According to PBE, BaSrNb2O6 (P4/mmm) (remark: without LO-TO splitting) has a highest phonon wavenumber at q = 0 (without LO–TO splitting) of 628 1/cm.
Experiment gives unstrained RuAl (Pm-3m) a volume of 13.39 Å³/atom (diffraction). According to PBEsol, B2 RuAl (+0.5% isotropic strain within the (111) plane) has a V/N of 13 Å^3/atom.
According to PBEsol, ReZn (Pm-3m, no. 221) has a V/N of 14 Å^3/atom.
According to PBEsol+D3(BJ), Mg2ZnO3 (P-3m1, no. 164) (uniaxially strained by -1% along [0001]) has a lowest optical phonon frequency at Γ (imaginary shown as negative) of 151.8 1/cm, a mean electronic dielectric constant ε_∞ of 3.743, a mean long-wavelength refractive index of 1.935 and an optical birefringence (extraordinary minus ordinary) of -0.029.
According to PBEsol, Cu3TaTe3Se (R3m, no. 160) (+2.4% biaxial strain parallel to (10-10), zero out-of-plane strain) (remark: doubtful) has an avg. in-plane stress (+ = tension) of 1.959 GPa.
At the LDA level, TlAlTe2 (I4/mcm, no. 140) shows an E_f of -0.4 eV/atom.
At the PBE level, CuAuTe (Cmcm, no. 63) (remark: doubtful: it relaxed to a cell whose proportions differ from the given one's by over 8%) shows a DOS within ~0.2 eV of E_F of 0.137 states/eV per atom.
According to LDA, InGaAl2S6 (P-3m1, no. 164) has a computed direct band gap of 0.952 eV.
At the SevenNet-0 (machine-learned potential) level, BaCaZr2O6 (Fm-3m, no. 225) shows a V/N of 15 Å^3/atom.
At the LDA level, CaZn3O4 (Amm2, no. 38) (+2% isotropic strain within the (010) plane) shows a conduction-band effective mass of 0.23 mₑ.
At the PBEsol level, BiInGa2O6 (P-3m1) (remark: without LO-TO splitting) shows a highest phonon wavenumber at q = 0 (without LO–TO splitting) of 651 1/cm.
At the PBE level, ordered NaCl0.5Br0.5 (R-3m, no. 166) (-1% isotropic strain within the (10-10) plane) shows a lowest optical phonon frequency at Γ (imaginary shown as negative) of 87.78 1/cm, a mean electronic dielectric constant ε_∞ of 2.681 and a mean long-wavelength refractive index of 1.637.
Experiment gives PbTiO3 (P4mm) a formation enthalpy of -286.5 kcal/mol (distorted CaTiO3 type, 298 K). At the PBEsol level, tetragonal PbTiO3 (P4mm) shows an E_f of -2.4 eV/atom.
According to PET-OMat-S (machine-learned potential), Ni4AgCuSn2 (P4/mmm, no. 123) (uniaxially strained by -1% along [100]) has a V/N of 14 Å^3/atom.
At the PBE level, Hf3ZrS4Se4 (P3m1, no. 156) (+1.6% isotropic strain within the (0001) plane) shows a computed bandgap energy of 0.7 eV.
According to PBE+U, Li2CoCrF7 (C2/m, no. 12) has an E_f of -2.9 eV/atom.
At the LDA level, LiAsNF (R3m) shows a computed bandgap energy of 1.4 eV.
According to PBEsol, rosiaite-type CaSb2O6 (+2.25% axial strain along [1-100] at fixed cross-section) has a lowest optical phonon frequency at Γ (imaginary shown as negative) of 138.0 1/cm, a mean electronic dielectric constant ε_∞ of 3.649 and a mean long-wavelength refractive index of 1.910.
At the r²SCAN level, NiVOF5 (P3_2, no. 145) shows a maximum site-projected spin moment of 1.760 μB.
According to PBE, ordered Sn0.5Ge0.5 (P6_3mc, no. 186) has a V/N of 30 Å^3/atom.
According to HSE06@PBE, a two-dimensional (2D) nanosheet of PbO (in-plane ε_xx = ε_yy = +1.5%) has a CBM depth below vacuum of 1.9 eV.
At the PBE+D3(BJ) level, HfSn3S2Se6 (P3m1, no. 156) (+1.6% isotropic strain within the (0001) plane) shows an E_strain of 4.932 meV/atom and an avg. in-plane stress (+ = tension) of 1.965 GPa.
According to SevenNet-0 (machine-learned potential), LuYO2F2 (R3m) has a lowest optical phonon frequency at Γ (imaginary shown as negative) of 111.3 1/cm.
According to PBEsol, ordered PtGe0.5Si0.5 (Pmma, no. 51) (+2% isotropic strain within the (001) plane) has a V/N of 15 Å^3/atom.
At the revTPSS level, NbTi2VSi4 (Pmmm) shows a DOS within ~0.2 eV of E_F of 0.582 states/eV per atom.
At the MS2 level, NaLaTi2O6 (I-42m, no. 121) (+2.4% biaxial strain parallel to (001), zero out-of-plane strain) shows a computed direct band gap of 2.311 eV.
At the MACE-MPA-0 (machine-learned potential) level, InGaN2 (Cm) (+5.4% shear strain between [100] and [010]) shows an E_strain of 7.072 meV/atom and a shear stress component of 3.091 GPa.
At the PBE level, Cu3CSe (Amm2, no. 38) (uniaxially strained by +1.6% along [010]) shows a DOS within ~0.2 eV of E_F of 0.495 states/eV per atom, an E_strain of 0.610 meV/atom and a uniaxial stress (tension positive) of 0.770 GPa.
At the PET-OMat-S (machine-learned potential) level, ordered Na0.25Li0.75H (Pmmm, no. 47) shows a V/N of 10 Å^3/atom.
At the PBEsol level, Ta2VN3 (P-6) (remark: doubtful) shows a DOS within ~0.2 eV of E_F of 0.190 states/eV per atom.
As measured, CaBr2 (Pnnm) has a volume of 32.74 Å³/atom (diffraction). According to PET-OMat-S+D3(BJ) (machine-learned potential), CaCl2-type CaBr2 has a V/N of 32 Å^3/atom.
At the PBE+U level, Na2YV5O15 (Cmmm, no. 65) shows a magnetic moment of 0.0 μB/atom.